Simulation summary

According to MACE-MPA-0 (machine-learned potential), fcc platinum has a volume of 15.7 Å³ per atom. In experiments on it, the volume is 15.09 Å³/atom (diffraction).
According to PBE+D3(BJ), SnGeS3Se [P3m1] (1 + 1 superlattice) has a volume of 21.6 Å³ per atom.
According to PET-MAD-S 1.6+D3(BJ) (machine-learned potential), a 2D form of ordered HfNI0.5Br0.5 (two layers, parallel, I over Br) has a binding energy of the two layers of 0.236 J/m².
According to DFT-PBEsol, Ge1 Ni1 Pd1 Si1 [Pm] has a volume of 13.9 Å³ per atom.
At the SevenNet-l3i5 (machine-learned potential) level, Co1 Fe2 Pt1 [Pmmm] shows a formation energy of -0.19 eV per atom.
According to DFT-PBEsol, Y3Ge2F [P-4m2] has a volume of 23.0 Å³ per atom.
At the GFN1-xTB (tight binding) level, WSeS [P-6m2] (2 + 2 superlattice) shows an electron effective mass of 0.58 electron masses.
According to DFT-PBE, Al1 B1 N2 [P3m1] has a hole mass (harmonic mean over directions) of 0.837 m_e.
At the AM05 level, ordered RbAu3PI0.5Br0.5 [P3m1] (1 + 1 superlattice) shows a volume of 30.4 Å³ per atom.
At the LDA+U level, Cs1 I3 V1 [P63/mmc] shows a calculated band gap of 2.67 eV.
According to rev-vdW-DF2, a sheet of GeBiSbSe4 (two layers, parallel, Se over a deeper Se) (remark: doubtful) has a work function of 4.79 eV.
At the DFT (LDA) level, Co2PdPtNi2 [P3m1] (2 + 2 superlattice) (remark: doubtful: it includes the strain energy of another functional's geometry) shows a formation energy of 0.08 eV per atom.
According to DFT-PBEsol, Bi1 Ga1 In1 Sb1 [P3m1] (3 + 3 superlattice) has a density of 6.446 g/cm³, a mean distance to the nearest neighbour of 2.758 Å, a lattice constant a of 4.544 Å, a lattice constant c of 22.27 Å, a mean distance from In to its 4 nearest neighbours of 2.838 Å and a mean distance from Ga to its 4 nearest neighbours of 2.734 Å.
At the DFT-PBE level, Cd1 Mg2 P2 [P-4m2] shows a calculated band gap of 0.00 eV.
At the PBE+D3(BJ) level, a 2D form of Bi1 Sb1 Se1 Te2 (two layers, parallel, Te over Te) (remark: doubtful) shows an ionization energy of 4.89 eV.
According to SCAN, ordered Hf0.5Ti0.5N [P-6m2] (remark: doubtful: it includes the strain energy of another functional's geometry) has a formation energy of -1.87 eV per atom.
According to r2SCAN+rVV10, a 2D form of ordered InSe0.5S0.5 (two layers, turned 180°, Se over S) has a calculated smallest direct gap of 1.784 eV.
According to DFT-PBE, perovskite MgAgF3 has a calculated band gap of 2.07 eV.
At the PET-OMat-S (machine-learned potential) level, Hf2Zr2NbVN6 [P3m1] (2 + 2 superlattice) shows a formation energy of -1.53 eV per atom.
According to HSE06@PBE, a 2D form of InS (indium monosulfide) has an electron affinity of 4.26 eV.
At the DFT-PBE level, ordered CuIn0.5Ga0.5O2 [P-3m1] (1 + 1 superlattice) (remark: doubtful) shows a hole mass (harmonic mean over directions) of 3.140 m_e.
At the r2SCAN+D3(BJ) level, a 2D form of Bi1 S1 Sb1 Te2 (remark: doubtful) shows an ionization energy of 6.26 eV.
At the DFT-PBE level, ZrSnS3Te [P1] (1 + 1 superlattice) shows an electron effective mass of 0.85 electron masses.
At the optB88-vdW level, a sheet of WS2 shows an ionization energy of 5.96 eV.